First-principles data

crystal & symmetry & case & experimental value & functional & remark & result \\
\hline
Pt$_2$Cu$_3$ & I4/mmm & - & - & SevenNet-0 (machine-learned potential) & doubtful: it relaxed to a cell whose proportions differ from the given one's by over 8% & elastic constant C$_{44}$ 58.43 GPa \\
In$_2$AlP$_2$As & P3m1 & - & - & MACE-MPA-0+D3(BJ) (machine-learned potential) & - & elastic constant C$_{44}$ 24.99 GPa; Poisson's ratio ν$_H$ in the Hill approximation 0.324; H$_V$ (empirical estimate) 4.496 GPa; longitudinal acoustic velocity (polycrystalline average) 5.077 km/s; polycrystalline shear wave velocity 2.592 km/s; Debye temperature Θ$_D$ from the average sound velocity 297.4 K \\
CsCl-type MgAg & - & - & C44 47.55 GPa (single crystal, 300 K, ultrasonic pulse-echo) & LDA & - & elastic constant C$_{44}$ 60.20 GPa; Poisson's ratio ν$_H$ in the Hill approximation 0.318; longitudinal acoustic velocity (polycrystalline average) 4.441 km/s; polycrystalline shear wave velocity 2.296 km/s; Debye temperature Θ$_D$ from the average sound velocity 297.7 K \\
Zr$_4$ZnGeC$_2$ & P$\bar{6}$m2 & - & - & SevenNet-0 (machine-learned potential) & - & elastic constant C$_{44}$ 46.45 GPa \\
romarchite (SnO) & - & optimized starting from the Cmca phase & - & r²SCAN+D3(BJ)-ATM & - & elastic constant C$_{44}$ 29.91 GPa; E − E(P4/nmm) 0.00 meV/atom \\
ordered Zr$_{0.2}$Hf$_{0.8}$N & R$\bar{3}$m & - & - & MACE-MPA-0 (machine-learned potential) & - & elastic constant C$_{44}$ 147.8 GPa; Poisson's ratio ν$_H$ in the Hill approximation 0.296; longitudinal acoustic velocity (polycrystalline average) 5.989 km/s; polycrystalline shear wave velocity 3.226 km/s; Debye temperature Θ$_D$ from the average sound velocity 471.3 K \\
Na$_3$AuO & Pm$\bar{3}$m & - & - & PBEsol & - & elastic constant C$_{44}$ 19.46 GPa; Poisson's ratio ν$_H$ in the Hill approximation 0.239; longitudinal acoustic velocity (polycrystalline average) 3.568 km/s; polycrystalline shear wave velocity 2.089 km/s; Debye temperature Θ$_D$ from the average sound velocity 259.5 K \\
Cu2O & Pn-3m & - & C44 12.1 GPa (pulse-echo), Poisson's ratio 0.453 (Cu2O type, 293 K, Hill average from single-crystal elastic constants, ultrasonic pulse), longitudinal speed of sound 4.5 km/s (single crystal), Debye temperature 188 K (cuprite, 298 K) & r2SCAN & - & elastic constant C$_{44}$ 5.80 GPa; Poisson's ratio ν$_H$ in the Hill approximation 0.472; longitudinal acoustic velocity (polycrystalline average) 4.727 km/s; polycrystalline shear wave velocity 1.085 km/s; Debye temperature Θ$_D$ from the average sound velocity 157.6 K \\
YSc$_3$Al$_3$N$_7$ & R3m & - & - & PET-OMAD-S (machine-learned potential) & - & elastic constant C$_{44}$ 133.9 GPa; Poisson's ratio ν$_H$ in the Hill approximation 0.215; longitudinal acoustic velocity (polycrystalline average) 9.375 km/s; polycrystalline shear wave velocity 5.651 km/s; Debye temperature Θ$_D$ from the average sound velocity 853.7 K \\
Mg2Cd2Zn3O7 & R3m & - & - & SevenNet-0 (machine-learned potential) & - & elastic constant C$_{44}$ 23.80 GPa; Poisson's ratio ν$_H$ in the Hill approximation 0.372; longitudinal acoustic velocity (polycrystalline average) 5.468 km/s; polycrystalline shear wave velocity 2.472 km/s; Debye temperature Θ$_D$ from the average sound velocity 347.6 K \\
PbZnS$_2$ & R$\bar{3}$m & - & - & PET-MAD-S 1.6 (machine-learned potential) & - & elastic constant C$_{44}$ 29.51 GPa \\
MnVP$_2$ & P$\bar{3}$m1 & - & - & SevenNet-0 (machine-learned potential) & doubtful: it relaxed to a cell whose proportions differ from the given one's by over 8% & elastic constant C$_{44}$ 120.0 GPa; Poisson's ratio ν$_H$ in the Hill approximation 0.310; longitudinal acoustic velocity (polycrystalline average) 6.399 km/s; polycrystalline shear wave velocity 3.358 km/s; Debye temperature Θ$_D$ from the average sound velocity 482.9 K \\
hexagonal-diamond Ge & P63/mmc & - & Ge (Fd-3m): microindentation hardness 800 kgf/mm² (single crystal), longitudinal speed of sound 5.41 km/s, transverse speed of sound 3.1 km/s (293 K); Ge (cubic, Fd-3m): Poisson's ratio 0.278; Ge (diamond, Fd-3m): Debye temperature 378 K (0 K) & GFN1-xTB (tight binding) & - & elastic constant C$_{44}$ 27.24 GPa; Poisson's ratio ν$_H$ in the Hill approximation 0.307; H$_V$ (empirical estimate) 4.676 GPa; longitudinal acoustic velocity (polycrystalline average) 4.736 km/s; polycrystalline shear wave velocity 2.500 km/s; Debye temperature Θ$_D$ from the average sound velocity 287.1 K \\
MoRh$_9$ & P$\bar{6}$m2 & - & - & PET-MAD-S 1.6 (machine-learned potential) & - & elastic constant C$_{44}$ 84.06 GPa; Poisson's ratio ν$_H$ in the Hill approximation 0.310; longitudinal acoustic velocity (polycrystalline average) 5.653 km/s; polycrystalline shear wave velocity 2.965 km/s; Debye temperature Θ$_D$ from the average sound velocity 409.9 K \\
Sc$_3$InAlN$_5$ & R3m & - & - & MACE-MPA-0 (machine-learned potential) & - & elastic constant C$_{44}$ 106.5 GPa; Poisson's ratio ν$_H$ in the Hill approximation 0.252; longitudinal acoustic velocity (polycrystalline average) 8.354 km/s; polycrystalline shear wave velocity 4.809 km/s; Debye temperature Θ$_D$ from the average sound velocity 710.6 K \\
Ga2TeSe & P-3m1 & - & - & PET-OMAD-S+D3(BJ) (machine-learned potential) & - & elastic constant C$_{44}$ 14.02 GPa; Poisson's ratio ν$_H$ in the Hill approximation 0.254 \\